1. Ti4TaAl5 (P4/mmm, #123): PBEsol mean atomic volume 15.9 A^3/atom
2. LuGe3 (Cmcm, #63): r2SCAN B0 84 GPa
3. In4PAsSb2 (Pmm2, #25): PBEsol relative energy E_rel (reference: P-4m2 ordering) -5.091 meV/atom
4. Au2InSn (Pm), Pm order with 100% unlike pairs: LDA calculated energy band gap 0.00 eV
5. VCu3 (P4/mmm, #123): HSE06 density of electronic states g(E) within roughly 0.2 eV on either side of the Fermi level 0.566 states/eV per atom, average Fermi velocity 4.955 10⁵ m/s
6. HfZn3Ga3 (R-3m, #166), -0.5% biaxial strain parallel to (0001): HSE06 density of electronic states g(E) within roughly 0.2 eV on either side of the Fermi level 0.217 states/eV per atom, strain energy 0.592 meV/atom, mean biaxial stress (tension positive) -1.123 GPa
7. Ca2Pd3As (R-3m, #166): RPA@r2SCAN enthalpy of formation -0.78 eV atom⁻¹
8. Pb3Sn2O7 (R-3c, #167): PBEsol density 6.063 g/cm^3, nearest-neighbor distance averaged over all atoms 2.063 Å, unit-cell parameter a 12.19 Å, lattice constant c 37.19 Å, mean distance d_avg of the 4 nearest atoms from the Sn site 1.985 Å
9. WPd8 (I4/mmm): GFN1-xTB (tight binding) mean atomic volume 15.7 A^3/atom
10. PbTe (Fm-3m, #225), fixed InTe cell: LDA B0 88 GPa; vs lab value: unstrained PbTe (cubic, Fm-3m): bulk modulus = 41.3 GPa (from single-crystal elastic constants)
11. MnFeCo3PtNi2 (P2/m, #10): HSE12 density of electronic states g(E) within roughly 0.2 eV on either side of the Fermi level 0.218 states/eV per atom, spin polarization near the Fermi level -31.52 %, maximum site-projected spin moment 3.972 Bohr magnetons
12. TaGeNi12Ga2 (I4/mmm, #139), -4.5% biaxial strain parallel to (001), zero out-of-plane strain: r2SCAN density of electronic states g(E) within roughly 0.4 eV on either side of the Fermi level 0.646 states/eV per atom, strain energy 74.96 meV/atom, mean biaxial stress (tension positive) -26.56 GPa
13. TaTe2 (Fmm2, #42): HSE06+D3(BJ) calculated energy band gap 0.00 eV; vs lab value: TaTe2 (C2/m): band gap = 0 eV (metallic, no gap)
14. TaRhCu2Ni2 (Imm2, #44): HSE06 B0 223 GPa
15. Hf2ZrSnS8 (P1): vdW-DF calculated energy band gap 0.33 eV
16. AlGaTe2 (Cm), +3% biaxial strain in the (001) plane: rVV10 strain energy 12.32 meV/atom, mean biaxial stress (tension positive) 1.953 GPa
17. ScIrPdB2 (I-4m2, #119), fixed ScIrCoB2 cell: r2SCAN calculated energy band gap 0.00 eV
18. Ir3Pd5 (P4/mmm, #123): SevenNet-l3i5 (machine-learned potential) B0 219 GPa
19. GaNBr (C2/m): HSE06+BSE binding energy of the first direct exciton 0.504 eV, lowest dipole-allowed exciton energy 2.799 eV, refractive index at 589 nm including excitonic effects 2.493
20. NbSnSe4, freestanding sheet, ε_biax = +2% in plane: r2SCAN+SOC density of electronic states g(E) within roughly 0.2 eV on either side of the Fermi level 0.476 states/eV per atom
21. In2NP (R3m), at 8 GPa: vdW-DF3-opt2 mean atomic volume 18.9 A^3/atom
22. CaGa2S4 (I4/m, #87): PET-MAD-S 1.6 (machine-learned potential) enthalpy of formation -1.26 eV atom⁻¹
23. As2InSe4Cl (C2/m, #12): PBEsol transverse sound velocity vt of the polycrystalline aggregate 1.820 km/s, θD from elastic constants 209.1 K
24. Cu3Se2 (R32, #155): PBEsol density of electronic states g(E) within roughly 0.2 eV on either side of the Fermi level 0.809 states/eV per atom, Hill-averaged shear modulus GH 22.95 GPa, modulus of elasticity (Hill average) 63.19 GPa, C11 121.3 GPa, C12 66.39 GPa, C13 71.00 GPa